Q: What does DFT (r2SCAN) give for orthorhombic Cu<sub>6</sub>AlGe in Pmm2?
A: The volume is 12.2 Å³ per atom.

Q: What does DFT (r2SCAN) give for Mg2WO5 in Cmcm?
A: The κ<sub>L</sub> along a at 300 K (BTE, r2SCAN) is 5.42 W m⁻¹ K⁻¹, the BTE-calculated b-direction phonon thermal conductivity κ<sub>ph</sub> at 300 K in r2SCAN is 2.33 W m⁻¹ K⁻¹, the c-axis κ<sub>lat</sub> at 300 K from first-principles Boltzmann transport (r²SCAN) is 2.70 W m⁻¹ K⁻¹, the phonon mean free path at 50% cumulative lattice thermal conductivity at 300 K (BTE, r2SCAN) is 8.4 nm, the κ<sub>L</sub> (avg., isotopically pure, 300 K, r2SCAN-BTE) is 3.50 W m⁻¹ K⁻¹ and the r2SCAN BTE 4ph share of heat-carrying phonon scattering at T = 300 K is 18.0 %.

Task: estimate the DFT (r2SCAN) result for Sr4Zr3TiO12 in P4/mmm.
Answer: bulk modulus B 169 GPa

Task: estimate the harmonic phonons in HSE06 (as a correction to r2SCAN's) result for trigonal ZnHfN<sub>2</sub> in P3m1.
Answer: average vibrational frequency calculated with the HSE06 hybrid functional 339.5 cm-1, E<sub>ZPE</sub> from HSE06 phonons 63.1 meV atom⁻¹, HSE06 frequency of the lowest cell-doubling zone-boundary mode (imaginary modes shown as negative) 48 cm-1 and highest phonon wavenumber from the HSE06 hybrid functional 758 cm-1

Q: What does DFT (r2SCAN) give for rhombohedral Cd<sub>4</sub>ZnS<sub>5</sub> in R3m?
A: The total (electronic + ionic) dielectric constant is 9.2.

Q: What does r2SCAN+DMFT at 600 K with a fixed double counting, paramagnetic, with an assumed rate for phonons give for hexagonal MnCoGe in P6<sub>3</sub>mc?
A: The ρ(T = 600 K) calculated within DMFT is 151 μΩ·cm and the Seebeck coefficient S of the paramagnetic phase at T = 600 K from DMFT is 19 uV/K.

Task: estimate the DFT (r2SCAN) result for monoclinic AgCuTiTe<sub>3</sub> in C2/m.
Answer: modulus of elasticity in shear 22 GPa and Young's modulus of elasticity 56 GPa

Task: estimate the DFT (r2SCAN) result for orthorhombic La<sub>2</sub>IrCu<sub>3</sub> in Fmmm.
Answer: volumetric mass density 8.77 g/cm³, decomposition energy (negative if stable) 35 meV atom⁻¹, cohesive energy (E<sub>coh</sub>) 4.79 eV atom⁻¹ and electronic density of states at the Fermi level N(E<sub>F</sub>) 0.57 per eV per atom

Q: What does DFT (r2SCAN) give for cubic LuCu<sub>4</sub>In in F-43m?
A: The transport spin polarization (negative if minority spins dominate) is 0.00 %, the smallest principal plasma frequency is 2.01 eV, the intraband plasma frequency maximised over crystal directions is 2.01 eV, the resistivity–MFP product is 70.8 10⁻¹⁶ Ω m², the ρ<sub>0λ</sub> along the optimal transport axis is 70.8 10⁻¹⁶ Ω m² and the resistivity–mean free path product along the least favorable axis is 70.8 10⁻¹⁶ Ω m².

Task: estimate the hybrid DFT (HSE06) result for tetragonal CuGa<sub>2</sub>AsS<sub>2</sub> in I-4m2.
Answer: computed energy gap 1.17 eV

Q: What does rev-vdW-DF2 give for Y2SeI2 in R-3m?
A: The enthalpy of formation is -1.59 eV atom⁻¹.

Q: What does DFT (r2SCAN) give for cubic Bi<sub>12</sub>GeO<sub>20</sub> in I23?
A: The maximum longitudinal piezoelectric stress coefficient is 1.25 C/m2, the d<sub>33</sub>,max is 24.7 pC/N, the maximum longitudinal piezoelectric voltage coefficient is 65.4 mV m/N, the max. piezoelectric shear coefficient d<sub>shear</sub> is 42.8 pC/N, the hydrostatic piezoelectric coefficient d<sub>h</sub> is 0.0 pC/N and the largest squared coupling factor of the longitudinal thickness mode is 4.7 %.

Task: estimate the hybrid DFT (HSE06) result for Bi3ScO6 in R-3.
Answer: computed energy gap 3.39 eV

Q: What does r2SCAN+rVV10 give for B3 magnesium oxide?
A: The κ<sub>L</sub> along a at 300 K (BTE, r2SCAN) is 128.82 W m⁻¹ K⁻¹, the BTE-calculated b-direction phonon thermal conductivity κ<sub>ph</sub> at 300 K in r2SCAN is 128.82 W m⁻¹ K⁻¹, the c-axis κ<sub>lat</sub> at 300 K from first-principles Boltzmann transport (r²SCAN) is 128.82 W m⁻¹ K⁻¹, the phonon mean free path at 50% cumulative lattice thermal conductivity at 300 K (BTE, r2SCAN) is 66.6 nm, the κ<sub>L</sub> (avg., isotopically pure, 300 K, r2SCAN-BTE) is 145.51 W m⁻¹ K⁻¹ and the r2SCAN BTE 4ph share of heat-carrying phonon scattering at T = 300 K is 4.1 %.
Experiment gives MgO (Fm-3m) a thermal conductivity of 40 W/(m K) (ceramic, 293 K, dense). Experiment gives MgO (cubic, Fm-3m) a thermal conductivity of 36 W/(m K).

Q: What does Boltzmann equation in r2SCAN give for orthorhombic strontium digermanide?
A: The wave-like tunneling fraction of the lattice thermal conductivity at 300 K from the Boltzmann transport equation with r2SCAN is 12.00 %, the κ<sub>L</sub> anisotropy (max/min) at 300 K from the r²SCAN phonon BTE is 1.25, the lattice thermal conductivity along the least conductive direction at 300 K (r2SCAN) is 0.99 W m⁻¹ K⁻¹, the mean ratio of phonon line width to phonon frequency at 300 K (DFT-BTE, r2SCAN) is 2.30 % and the BTE-calculated mean phonon thermal conductivity κ<sub>ph</sub> at 300 K using the r²SCAN functional is 1.12 W m⁻¹ K⁻¹.

Q: What does DFT (r2SCAN) give for rhombohedral Ca<sub>4</sub>ZnSe<sub>5</sub> in R3m?
A: The electronic contribution to the dielectric constant from r2SCAN is 4.24.

Q: What does hybrid DFT (HSE06) give for tetragonal Ag<sub>2</sub>InGaTe<sub>4</sub> in I-4?
A: The computed E<sub>g</sub>^dir is 1.13 eV.
Experimentally, AgGa0.5In0.5Te2 (alloy, I-42d) has a band gap of 1.12 eV (film, 295 K, optical absorption edge).

Q: What does r2SCAN, at 300 K with vibrations give for orthorhombic Pd<sub>2</sub>Tl in Pnma?
A: The V(300 K) from r2SCAN with phonon contributions is 17.64 Å³ per atom.

Task: estimate the r2SCAN+rVV10 result for γ-sulfur trioxide trimer in Pna2<sub>1</sub>.
Answer: enthalpy of formation -1.16 eV atom⁻¹
In the lab, it shows a formation enthalpy of -109.34 kcal/mol for SO3 (γ, 298 K).

Q: What does r2SCAN+U give for orthorhombic LiNi<sub>2</sub>O<sub>4</sub> in Imma?
A: The volumetric mass density is 4.84 g/cm³ and the decomposition energy (negative if stable) is -8 meV atom⁻¹.

Q: What does r2SCANh give for orthorhombic BaTiNb<sub>4</sub>O<sub>13</sub> in Cmcm?
A: The net magnetization is 0.00 μB per atom.

Q: What does hybrid DFT (HSE06) give for orthorhombic mercury(II) arsenate in Cmce?
A: The computed energy gap is 2.57 eV.

Task: estimate the r2SCAN, quasi-harmonic to first order result for antifluorite magnesium silicide.
Answer: average linear CTE at 300 K (r2SCAN) 13.8 10⁻⁶/K, mean linear CTE (300–1000 K, r2SCAN) 14.9 10⁻⁶/K, thermodynamic Gruneisen parameter γ<sub>th</sub> at T = 300 K from the r2SCAN meta-GGA 1.34 and r2SCAN thermal pressure coefficient at 300 K 2.34 MPa/K
Experimentally, it has a linear thermal expansion coefficient of 14.8 10⁻⁶/K (CaF2 type) and a Grüneisen parameter of 1.32 (high-temperature value, thermal expansion).

Q: What does DFT (r2SCAN) give for B1 lanthanum nitride?
A: The net magnetization is 0.00 μB per atom.